{"formula": "tetragonal Ba₂ZnTe₂F₂", "sg": "P-4m2", "case": "sheared by +1.12% between the [001] and [100] axes", "xc": "HISS", "calculated smallest direct gap [eV]": 2.702}
{"formula": "Sr2Sc3InO8", "sg": "Cm", "case": "+2.25% biaxial strain in the (100) plane, other dimensions held", "xc": "hybrid DFT (HSE06)", "calculated smallest direct gap [eV]": 4.811, "elastic strain energy [meV per atom]": 13.58, "mean in-plane normal stress in the tension-positive convention [GPa]": 7.210}
{"formula": "HgTe", "sg": "F-43m", "observed": "band gap 0 eV (a semimetal, at an unstated temperature)", "xc": "r2SCAN0", "calculated smallest direct gap [eV]": 0.382}
{"formula": "CSe2", "sg": "Cmce", "case": "at 6 GPa", "xc": "HSE06+D3", "calculated smallest direct gap [eV]": 1.800}
{"formula": "tetragonal scheelite bismuth orthovanadate", "xc": "DFT (PBEsol)", "calculated smallest direct gap [eV]": 2.122}
{"formula": "TiSi2C3", "sg": "Pmm2", "case": "on the lattice of ZrSi2C3", "xc": "hybrid DFT (HSE06)", "calculated smallest direct gap [eV]": 2.330}
{"formula": "tetragonal RbNaMgSe₂", "sg": "I-4m2", "case": "at the lattice parameters of RbNaCdSe₂", "xc": "hybrid DFT (HSE06)", "calculated smallest direct gap [eV]": 3.071}
{"formula": "cubic lead diselenide (PbSe₂)", "sg": "Pa-3", "xc": "hybrid DFT (HSE06)", "calculated smallest direct gap [eV]": 1.304}
{"formula": "ScInAlN3", "sg": "P3m1", "case": "at 8 GPa", "xc": "DD-PBE0", "calculated smallest direct gap [eV]": 3.189}
{"formula": "rhombohedral MgZnIn₄O₈", "sg": "R3m", "xc": "hybrid DFT (HSE06)", "calculated smallest direct gap [eV]": 2.832}
{"formula": "tetragonal ScAgTe₂", "sg": "P-42₁m", "xc": "SCAN", "calculated smallest direct gap [eV]": 0.568}
{"formula": "half-Heusler ScPdSb", "xc": "DFT (LDA)", "calculated smallest direct gap [eV]": 1.264}
{"formula": "trigonal Sn₃GeS₂Se₆", "sg": "P3m1", "case": "+2.4% [1-100] uniaxial strain, lateral dimensions fixed", "xc": "HSE06+D3(BJ)", "calculated smallest direct gap [eV]": 1.094}
{"formula": "Pb2Sn2SeTe3", "sg": "R3m", "xc": "HSE12s+SOC", "remark": "doubtful: the gap is so narrow that the bands may be crossed or inverted", "calculated smallest direct gap [eV]": 0.103}
{"formula": "KSrI3", "sg": "Cmcm", "case": "at 4 GPa", "xc": "hybrid DFT (HSE06)", "calculated smallest direct gap [eV]": 4.752}
{"formula": "monoclinic Cs₂BaMg₂S₄", "sg": "C2/m", "xc": "DFT (r2SCAN)", "calculated smallest direct gap [eV]": 3.045}